First-principles data

Q: What does DFT (r2SCAN) give for Ni7Pt5 (space group C222)?
A: The formation enthalpy is -0.1 eV atom⁻¹.

Q: What does DFT (r2SCAN) give for CaCuO₂ (space group P2₁/c)?
A: The calculated smallest direct band-gap energy Eg,dir is 1.30 eV.

Task: estimate the DFT (r2SCAN) result for WMnIr₆ (space group P4/mmm).
Answer: worst-axis ρ0λ 12.3 ×10⁻¹⁶ Ω m² and degree of spin polarization of the current 9 %

Q: What does DFT (r2SCAN) give for NbNi₂Pd (space group Pmmn)?
A: The interband ε2 at 3 eV is 30 and the interband ε2 at 5 eV is 7.8.

Task: estimate the DFT (r2SCAN) result for ZrRh₄Sn₃ (space group I4/mmm).
Answer: Rh atomic magnetic moment μ(Rh) 0.21 Bohr magnetons

Task: estimate the DFT (r2SCAN) result for La₂Ir₃PdSn₄ (space group P4̄m2).
Answer: size of the Pd NMR quadrupolar coupling CQ 104 MHz and highest-frequency Pd NQR line 31.3 MHz

Q: What does r²SCAN+U+rVV10 give for Na2CeTiCl8 (space group P2/m)?
A: The size of the Ti NMR quadrupolar coupling CQ is 29.2 MHz and the highest-frequency Ti NQR line is 6.25 MHz.

Q: What does DFT (r2SCAN) give for TiPd8Sb2 (space group Immm)?
A: The number of 3d electrons per titanium atom in filled states is 2.6, the Ti 3d-band center vs. EF (occupied states) is -2.70 eV, the number of 4d electrons per palladium atom in filled states is 9.3, the Pd 4d-band center vs. EF (occupied states) is -3.37 eV, the number of 5s electrons per antimony atom in filled states is 1.6 and the Sb 5s-band center vs. EF (occupied states) is -10.44 eV.

Q: What does DFT (r2SCAN) give for Hf₂MnRu (space group P4/mmm)?
A: The interband ε2 at 0.5 eV is 69, the interband ε2 at 0.75 eV is 46, the interband ε2 at 1 eV is 48, the interband ε2 at 1.25 eV is 39, the interband ε2 at 1.5 eV is 32 and the interband ε2 at 2 eV is 19.

Q: What does r²SCAN+rVV10 give for Ba₄AuSb₂ (space group R3̄m)?
A: The number of 5p electrons per barium atom in filled states is 6.0, the Ba 5p-band center vs. EF (occupied states) is -14.69 eV, the number of 5d electrons per gold atom in filled states is 9.9, the Au 5d-band center vs. EF (occupied states) is -4.80 eV, the number of 5s electrons per antimony atom in filled states is 1.8 and the Sb 5s-band center vs. EF (occupied states) is -9.08 eV.

Task: estimate the r²SCAN+U+rVV10 result for CsTl₂MoCl₆ (space group P2₁/c).
Answer: total magnetic moment per atom 0.3 μB/atom

Q: What does DFT (r2SCAN) give for Rh₄Zn₂GaGe (space group P4/mmm)?
A: The electric field gradient (EFG) Vzz at germanium nuclei is 0.32 ×10²¹ V/m², the EFG asymmetry parameter η at the Ge site is 0.00, the size of the Ge NMR quadrupolar coupling CQ is 1.54 MHz and the highest-frequency Ge NQR line is 0.256 MHz.

Task: estimate the DFT (r2SCAN) result for Eu₂CuN₂ (space group I4/mmm).
Answer: saturation magnetic polarisation Js 1.88 T and spin polarization of the density of states at the Fermi level 99 %

Task: estimate the r²SCAN+U result for Cs₂TlCuF₆ (space group I4/mmm).
Answer: hull distance 56 meV atom⁻¹, density 6.08 g/cm³ and ΔEf with SOC -2.349 eV atom⁻¹

Q: What does r²SCAN + SOC give for C₆H₁₆MgO₈ (space group P2₁/c)?
A: The spin-splitting energy ΔE (VB) is 0.00 meV, the linear-in-k valence-band spin-splitting parameter is 0.00 eV Å, the magnitude of the conduction-band spin splitting is 0.00 meV and the spin-splitting coefficient α for conduction electrons is 0.00 eV Å.

Q: What does DFT (r2SCAN) give for CsB₃O₃F₂(OH)₂ (space group P2₁/c)?
A: The volume is 13 Å³/atom.
Experiment gives CsB3O3F2(OH)2 (P21/c) a volume of 13.08 Å³/atom (300 K, diffraction).

Q: What does DFT (r2SCAN) give for La₄C₇ (space group P2₁/c)?
A: The formation enthalpy is -0.3 eV atom⁻¹.

Task: estimate the r²SCAN+U result for Sr₂PbMnO₆ (space group P2₁/c).
Answer: electron effective mass 0.78 mₑ

Q: What does r²SCAN+rVV10 give for BaMnSi (space group P4/nmm)?
A: The electric field gradient (EFG) Vzz at barium nuclei is 3.39 ×10²¹ V/m², the EFG asymmetry parameter η at the Ba site is 0.00, the size of the Ba NMR quadrupolar coupling CQ is 19.4 MHz, the highest-frequency Ba NQR line is 9.68 MHz, the electric field gradient (EFG) Vzz at manganese nuclei is 1.73 ×10²¹ V/m² and the EFG asymmetry parameter η at the Mn site is 0.00.

Task: estimate the DFT (r2SCAN) result for CaPt₂InSn (space group P4/nmm).
Answer: formation enthalpy -0.8 eV atom⁻¹

Q: What does DFT (r2SCAN) give for Co₂TiSn (space group P6₃/mmc)?
A: The density of electronic states at εF is 0.20 per eV per atom.

Task: estimate the DFT (r2SCAN) result for Y₂Zn₇Al (space group P4̄m2).
Answer: unscreened free-carrier plasma energy ħω_p 5.86 eV, smallest principal Drude plasma energy ħω_p 5.38 eV, lowest plasmon excitation energy 13.24 eV, −Re(ε)/Im(ε) at a wavelength of 633 nm 0.23, opaque-surface solar absorptance α_sol 35 % and T_lum (film thickness 10 nm) 34 %

Task: estimate the DFT (r2SCAN) result for V4CN (space group P21/c).
Answer: compression modulus 265 GPa

Q: What does DFT (r2SCAN) give for HfZr₂Pd₂ (space group P4/mbm)?
A: The lightness in the CIE L*a*b* color space is 80, the CIELAB red-green coordinate a* is -1, the CIE b* is 8 and the CIELAB chroma is 9.